Calculated properties

- SiC (silicon carbide) (space group P6_3): r2SCAN atomic volume 10.4 Å3/atom [experiment: SiC (24-layer polytype, R3m): volume 10.37 Å³/atom (diffraction)]
- PbBi2Se4 (space group R-3m): r2SCAN+rVV10 atomic volume 29.0 Å3/atom
- Si2Te3 (disilicon tritelluride) (space group R-3m): vdW-DF-cx atomic volume 25.5 Å3/atom
- Ni3Pd5 (space group P4/mmm): r2SCAN atomic volume 13.5 Å3/atom
- Co12Pt17 (space group I-43m): r2SCAN atomic volume 13.7 Å3/atom
- wilkmanite (trinickel tetraselenide): r2SCAN atomic volume 17.0 Å3/atom [experiment: volume 16.79 Å³/atom (diffraction)]
- NaBa2SrTi2Ta2O12 (space group R-3m): r2SCAN atomic volume 12.8 Å3/atom
- Ba4MnNb3O12 (space group Im-3m): r2SCAN atomic volume 13.9 Å3/atom
- Li2LaAlS4 (space group I-42m): r2SCAN atomic volume 20.0 Å3/atom
- Sr2PtP2 (space group Immm): r2SCAN+rVV10 atomic volume 22.8 Å3/atom
- RuAsP (space group Pmn2_1): r2SCAN atomic volume 15.7 Å3/atom
- PtGe2S (space group P2_1/c): r2SCAN atomic volume 19.2 Å3/atom